We ran PET-OMAD-S (machine-learned potential) on a neutral Se vacancy (V<sub>Se</sub>) in Cd<sub>4</sub>S<sub>3</sub>Se (P-43m, #215) (32-atom simulation cell, with respect to the elemental phases) and found that its defect formation energy is 2.66 eV.
When Ba<sub>2</sub>PtH<sub>6</sub>(110) (Cmce, #64) (d<sub>slab</sub> = 10.9 Å) is calculated with DFT (PBEsol), the electron affinity χ is 1.76 eV.
We ran DFT (PBEsol) on a (100) slab of ReCoB (ca. 8 Å thick, outermost cobalt exchanged for gold) and found that its average distance from each atom to its closest neighbor is 2.154 angstrom, its height difference Δz between the highest and lowest atoms is 8.194 angstrom and its minimum distance d<sub>min</sub> from a substitution site to any atom in the rest of the slab is 2.179 angstrom.
When Ag<sub>2</sub>LiCl<sub>2</sub>Br(11-20) (P3m1, #156) (d<sub>slab</sub> = 5.8 Å) is calculated with DFT (PBEsol), the electron affinity χ is 4.30 eV.
When a Ge-on-As substitution (Ge<sub>As</sub>) (site 5 of 5) in Ga<sub>2</sub>Al<sub>4</sub>PAs<sub>5</sub> (P3m1, #156) (on 1 of 15 sublattice sites) is calculated with DFT (PBE) (remark: doubtful: it includes the strain energy of another functional's geometry), the substitutional energy is 1.90 eV.
We ran r2SCAN meta-GGA on a W-on-Sb substitution (W<sub>Sb</sub>) in TaSbO<sub>5</sub> (Amm2, #38) (on 1 of 4 sublattice sites) (remark: doubtful) and found that its net spin magnetization integrated over the cell is 0.405 μ_B and its largest on-site spin moment is 0.151 μ_B.
We ran r2SCAN+D3(BJ) on an isolated sheet of Sb<sub>2</sub>Se<sub>3</sub> (antimony triselenide) (Pnma, #62) (1L) and found that its E<sub>vac</sub> − E<sub>VBM</sub> is 5.34 eV. As measured, Sb2Se3 (orthorhombic, Pbnm setting, Pnma) has an ionisation energy of 5.13 eV ((100) face, XPS valence band edge and secondary electron cut-off).
When LaEuVPO<sub>8</sub> (I-4m2, #119) is calculated with MS2, the net magnetic moment μ is 0.50 μB per atom.
We ran r2SCAN meta-GGA on Zr substituting for Ta in TaSi2 (P3112) (1 in 9) and found that its substitutional energy is -0.17 eV.
We ran DFT (PBE) on a neutral O vacancy (V<sub>O</sub>) (site 3 of 3) in SiO<sub>2</sub> (silica) (Ima2, #46) (supercell size: 48 atoms, chemical potential limit: O-rich) (remark: doubtful: it includes the strain energy of another functional's geometry) and found that its defect formation energy is 4.73 eV.
When a neutral Cu-on-Al antisite defect (Cu<sub>Al</sub>) (8-fold site) in IrCu<sub>2</sub>Al<sub>3</sub> (Cmmm, #65) (24-atom simulation cell, with respect to the elemental phases) is calculated with DFT-LDA (remark: doubtful: it includes the strain energy of another functional's geometry), the defect formation energy is 0.78 eV.
We ran RPBE on a neutral Te vacancy (6-fold site) in a sheet of Sb2Te3 (under -2% of biaxial strain in its plane, 45-atom cell) (remark: doubtful) and found that its net spin magnetization integrated over the cell is 0.500 μ_B and its largest on-site spin moment is 0.029 μ_B.
When ZrVP(001) (Pnma, #62) (d<sub>slab</sub> = 15.6 Å) is calculated with DFT (PBEsol), the E<sub>vac</sub> − E<sub>F</sub> is 3.88 eV.
When InGa<sub>3</sub>P<sub>2</sub>As<sub>2</sub>(010) (Cm, #8) (d<sub>slab</sub> = 10.0 Å) is calculated with PBE+D3(BJ), the electron affinity χ is 4.19 eV.
When a Ga-on-Si substitution (Ga<sub>Si</sub>) in Ag<sub>2</sub>ZnSiO<sub>4</sub> (Pc, #7) (on 1 of 4 sublattice sites) is calculated with optB88-vdW (remark: doubtful: it includes the strain energy of another functional's geometry), the substitutional energy is 5.00 eV.
We ran DFT-LDA on the (010) surface of GaAlAs2 (Cm) (10.0 Å film) and found that its electron affinity χ is 4.02 eV.
We ran DFT-LDA on a Te-on-As substitution (Te<sub>As</sub>) in zinc-blende gallium arsenide (on 1 of 16 sublattice sites) (remark: doubtful: it includes the strain energy of another functional's geometry) and found that its substitutional energy is 1.08 eV.
When theta-aluminum oxide is calculated with DFT (PBEsol), the computed electronic band gap is 4.54 eV. Experimentally, Al2O3 (C2/m) has a band gap of 7.4 eV (θ).
When CdZnSe2 (R3m) is calculated with PET-OMAD-S+D3(BJ) (machine-learned potential), the atomic volume is 24.4 Å³/atom.
When Mg4AsBr4Cl (P-6) is calculated with r2SCAN meta-GGA, the ΔH<sub>f</sub> is -1.49 eV per atom.
When a sheet of LaBiO2I2 (P4mm) (2 layers) is calculated with PBE+D3(BJ), the energy of cleavage is 0.34 J/m².
When BaSrTiSnO<sub>6</sub>(100) (I-4, #82) (d<sub>slab</sub> = 5.7 Å) is calculated with PET-OMat-S (machine-learned potential), the surface formation energy is 0.70 J/m².
We ran PBE+rVV10L on a sheet of mackinawite (FeS) (P4/nmm) (1 layer) and found that its DOS near E<sub>F</sub> (about ±0.2 eV) is 0.522 states/eV per atom.
When columbite-type tin dioxide(100) (d<sub>slab</sub> = 4.8 Å) is calculated with PBE+rVV10L, the computed direct band gap is 1.276 eV. As measured, SnO2 (Pbcn) has a band gap of 3.79 eV (film, (100) face, optical transmittance).